* YCo2Ga2 [I4/mmm]: HSE12 near-Fermi-level density of states (DOS, window half-width ≈ 0.2 eV) 0.338 states/eV per atom
* Ag3PS4 [Pmn21]: r2SCAN atomic volume 21.3 Å3/atom [experimental value: volume 21.32 Å³/atom (diffraction)]
* GeC [P-4m2]: LAK theoretical E_gap 0.00 eV
* Zr2FeAl3 [P63/mmc]: PBEsol (remark: not the ground state; doubtful) largest local magnetic moment (spin contribution) 0.509 μ_B